## Ga<sub>2</sub>InB<sub>2</sub>P<sub>5</sub> (space group I-4m2, #119), +0.5% (001) biaxial strain
PBEsol results
calculated energy gap: 0.36 eV

## hexagonal LiO, -1.5% (0001) biaxial strain
PBE0@PBE results
calculated energy gap: 5.16 eV
expt.: unstrained LiO (P63/mmc): optical gap 3.0 eV (powder, 295 K, UV/Vis diffuse reflectance)

## MnCo<sub>2</sub>Fe<sub>3</sub> (space group P4/mmm, #123), -2% (001) biaxial strain
PET-OMat-S (machine-learned potential) results
energy relative to the unstrained structure: 7.379 meV atom⁻¹
average of the two in-plane principal stresses (tension taken as positive): -5.210 GPa

## MoWAl (space group Imm2, #44), 16 GPa
r2SCAN results
calculated energy gap: 0.00 eV

## GdCl3 (space group P63/m), +2% uniaxial strain along [0001], other dimensions held
LDA results
largest local magnetic moment (spin contribution): 6.934 μ_B

## Ni<sub>3</sub>Sb (space group P6<sub>3</sub>/mmc, #194), +1% (0001) biaxial strain
PBEsol results
remark: without LO-TO splitting
highest-frequency Γ mode without LO–TO splitting: 269 cm^-1

## Al<sub>2</sub>Ba<sub>3</sub>Si<sub>2</sub> (space group Immm, #71), +0.5% (001) biaxial strain
r2SCAN results
atomic volume: 31.8 Å³ per atom
expt.: unstrained Al2Ba3Si2 (Immm): volume 29.86 Å³/atom (diffraction)

## Nb<sub>3</sub>Ti<sub>4</sub>ZrN<sub>8</sub> (space group R3m, #160), 10 GPa
LDA results
unit-cell edge length a: 2.994 Å
lattice parameter c: 59.19 Å
mass density: 7.301 g/cm^3
mean nearest-neighbor separation: 2.102 Å